When VO2 (monoclinic M1, P21/c) is measured, the bulk modulus is 194 GPa (single crystal, 300 K, single-crystal XRD equation of state). When paramontroseite vanadium dioxide (space group Pnma) is calculated with r2SCAN+U, the log moment slope with log volume is 0.16 and the hydrostatic bulk modulus is 89.8 GPa.